PBE+D3(BJ) run on w-aluminum nitride finished: B0 = 196 GPa [measured: bulk modulus 210 GPa (wurtzite, 300 K, adiabatic, derived from single-crystal stiffnesses)]
PET-OMAD-S (machine-learned potential) run on Pt2Mo-type VNi2 in Immm, +1% uniaxial strain along [100] (remark: without LO-TO splitting) finished: maximum zone-center phonon frequency (no LO-TO splitting) = 277 cm^-1
DFT-LDA run on cubic Na3Au in Fm-3m, cubic finished: C44 = 21.27 GPa, Poisson's ratio (Voigt–Reuss–Hill average) = 0.337
PBE+D3(BJ) run on tellurium-I, under biaxial strain of +0.5% in the (10-10) plane finished: V/N = 32 Å³ per atom [measured: unstrained Te (P3121): volume 34.00 Å³/atom (diffraction)]